formula  symmetry  case  functional  remark  result  experimental value
rhombohedral Sc3Te2Se  No. 166  -  r²SCAN  -  E_form -1.51 eV atom⁻¹  -
tetragonal ScSbO4  No. 109  temperature: 300  r²SCAN  -  largest principal value of the r2SCAN BTE lattice thermal conductivity tensor at 300 K 22.07 W/(m K); directionally averaged lattice thermal conductivity κ_l at 300 K for a monoisotopic composition (Peierls–Boltzmann equation, r2SCAN) 19.70 W/(m K); proportion of heat-carrying phonon scattering due to four-phonon interactions in an r2SCAN BTE calculation at 300 K 3.0 %; thermal-conductivity-weighted median phonon mean free path at 300 K from r2SCAN BTE calculations 74.5 nm; a-axis lattice thermal conductivity at 300 K (r2SCAN, phonon BTE) 18.40 W/(m K); κ_L along b at 300 K (r2SCAN, phonon BTE) 18.40 W/(m K)  -
tetragonal Ti4ScN4  No. 87  -  r²SCAN  -  E_form -1.82 eV atom⁻¹  -
rhombohedral Nb2TaTl2S6  No. 155  -  r2SCAN+rVV10  -  total magnetic moment per atom 0.00 μB/atom  -
tetragonal Bi2Pb2Pd  No. 129  -  optB86b-vdW  -  total magnetic moment per atom 0.00 μB/atom  -
tetragonal ZnCu2O2  No. 139  -  r²SCAN  -  electron Fröhlich coupling constant α 0.85; large-polaron binding energy E_p (electrons) 43.7 meV; phonon-renormalised electron mass (Fröhlich polaron) 0.940 mₑ; Fröhlich coupling constant for holes 2.22; E_b of the large hole polaron 116.7 meV; large-polaron mass m_pol (holes) 12.571 mₑ  -
orthorhombic Sn2PdTl2Cs2Te9  No. 69  temperature: 300  r2SCAN+rVV10  -  κ_L along c at 300 K (r2SCAN-BTE) 0.47 W/(m K)  -
Ba2NiWO6  Fm-3m  (100) surface  r2SCAN+U  -  surface energy γ 1.25 J/m^2  -
rhombohedral Bi3Te4  No. 166  -  the Boltzmann equation for a metal (r2SCAN, scaled by Ziman's formula, with PBEsol's spin-orbit correction)  -  electrical resistivity due to phonon scattering at 77 K in the Ziman approximation, using r2SCAN with any correction for spin-orbit interaction 46.14 μΩ-cm  -
cubic Pd3LaSe4  No. 223  (210) surface  r²SCAN  -  surface energy γ 0.77 J/m^2  -
tetragonal cuprous selenide  No. 96  -  r2SCAN+rVV10  -  compression modulus 90 GPa  -
CrFe2B12  Pnnm  double counting: fixed, bands: r2scan, kelvin: 600, wavelength: 5000  r2SCAN+DMFT at 600 K with a fixed double counting  -  band gap in the paramagnetic state (DMFT optics) 0.0 eV; R(5000 nm) from DMFT 79 %; α(5000 nm) from DMFT 20.7 per μm; conductivity spectral weight from 0 to 0.5 eV in DMFT, normalised to its band-theory value 102 %; DMFT solar absorptance of a flat surface 56 %; DMFT luminous transmittance of a 10 nm thick metallic film 28 %  -
tetragonal ZnLa2RaTe5  No. 140  temperature: 900, bands: hse06, carriers: electrons, doping: 19  r2SCAN's bands fitted to HSE06's (with spin-orbit coupling)  -  HSE06+SOC band gap of the bands used 0.77 eV  -
rhombohedral Pt2Li  No. 166  -  r²SCAN  -  volume 14.4 Å³/atom  Pt2Li (Fd-3m): volume = 18.29 Å³/atom (diffraction)
monoclinic NbTaSiTe4  No. 14  -  Boltzmann equation in r2SCAN+rVV10  -  off-diagonal share of the lattice thermal conductivity at 300 K from r2SCAN Boltzmann transport 1.00 %; lattice thermal conductivity anisotropy κ_max/κ_min at 300 K (dispersion-corrected r2SCAN) 12.4; smallest principal value of the lattice thermal conductivity tensor at 300 K from the Boltzmann transport equation with r²SCAN 1.49 W/(m K); r2SCAN+vdW average phonon linewidth-to-frequency ratio at 300 K 0.7 %; orientation-averaged phonon thermal conductivity at 300 K from r²SCAN Boltzmann transport calculations 12.57 W/(m K)  -
tetragonal Zn2Ag3Fe3  No. 123  (001) surface  r²SCAN  -  surface energy γ 1.08 J/m^2  -
orthorhombic SnRb4O4  No. 19  (001) surface  r²SCAN  -  surface energy γ 0.34 J/m^2  -
hexagonal ordered K0.5Li0.5C6  No. 191  -  r²SCAN  -  volume 10.2 Å³/atom  -
triclinic Ti2KCs5O7  No. 2  -  HSE06  -  calculated minimum direct band gap 4.93 eV; calculated band gap in the presence of spin-orbit coupling 4.92 eV  -
tetragonal NiLaGe3  No. 107  -  r²SCAN  -  calculated bandgap 0.00 eV  -
Mo2CrHg3B6P12  P-62m  -  HSE06  -  ρ 6.11 g/cm3; energy above the convex hull of competing phases 137 meV per atom  -
LiBa2Zr(PO4)3  P63  -  r²SCAN  -  calculated bandgap 4.40 eV  -
alpha-stannous tungstate  -  -  Meep, on r2SCAN with the gap of HSE06  -  wire-grid ER (248 nm) 14.7 dB; TM transmittance of the wire grid at 248 nm 61 %  -
tetragonal ThBiAc2LaO4Te  No. 129  temperature: 300  Boltzmann equation in r2SCAN  -  orientation-averaged phonon thermal conductivity at 300 K from r²SCAN Boltzmann transport calculations 5.50 W/(m K); minimum over directions of the r2SCAN lattice thermal conductivity (LTC) at 300 K 1.60 W/(m K); r2SCAN anisotropy ratio (max/min) of the lattice thermal conductivity κ_L at 300 K 4.7; mean phonon Γ/ω (r2SCAN, 300 K) 1.6 %; off-diagonal share of the lattice thermal conductivity at 300 K from r2SCAN Boltzmann transport 3.36 %  -
orthorhombic ScHf2Pt3SnGeBi  No. 44  -  Meep, on r2SCAN with the gap of HSE06  -  ER of the wire-grid polarizer (WGP) at 365 nm 46.8 dB; transmittance of the wire-grid polariser at a wavelength of 365 nm 61 %  -
trigonal TbPbF5  No. 156  -  at 0 K, r2SCAN  -  largest clamped electro-optic coefficient 3.10 pm/V; highest ratio of constant-strain n³r to relative permittivity along the field 0.68 pm/V; clamped Pockels figure of merit n³r maximised over direction 14.8 pm/V  -
monoclinic tantalum diantimonide  No. 12  -  r2SCAN+rVV10  -  volume 22.5 Å³/atom  -
α-nickel monosulfide  No. 194  temperature: 300  r²SCAN  without scattering by spins  largest principal value of the r2SCAN BTE lattice thermal conductivity tensor at 300 K 6.15 W/(m K); directionally averaged lattice thermal conductivity κ_l at 300 K for a monoisotopic composition (Peierls–Boltzmann equation, r2SCAN) 6.23 W/(m K); a-axis lattice thermal conductivity at 300 K (r2SCAN, phonon BTE) 6.15 W/(m K); κ_L along b at 300 K (r2SCAN, phonon BTE) 6.15 W/(m K); κ_L along c at 300 K (r2SCAN-BTE) 6.06 W/(m K)  -
trigonal BeScB2  No. 164  -  r²SCAN  -  ρ 3.03 g/cm3; energy above the convex hull of competing phases 382 meV per atom; cohesive energy 5.35 eV atom⁻¹; total DOS at the Fermi energy 0.31 per eV per atom  -
monoclinic ZnCd2Mg4Li14Si7Te28  No. 8  (010) surface  r²SCAN  -  surface energy γ 0.42 J/m^2  -
trigonal Au3AsS3  No. 164  -  r2SCAN+rVV10  -  volume 26.9 Å³/atom  -
rhombohedral SnIn3Ni4Hf4Li3  No. 160  temperature: 300  r²SCAN  -  largest principal value of the r2SCAN BTE lattice thermal conductivity tensor at 300 K 8.23 W/(m K); directionally averaged lattice thermal conductivity κ_l at 300 K for a monoisotopic composition (Peierls–Boltzmann equation, r2SCAN) 8.09 W/(m K); proportion of heat-carrying phonon scattering due to four-phonon interactions in an r2SCAN BTE calculation at 300 K 4.9 %; thermal-conductivity-weighted median phonon mean free path at 300 K from r2SCAN BTE calculations 66.1 nm; a-axis lattice thermal conductivity at 300 K (r2SCAN, phonon BTE) 7.86 W/(m K); κ_L along b at 300 K (r2SCAN, phonon BTE) 7.86 W/(m K)  -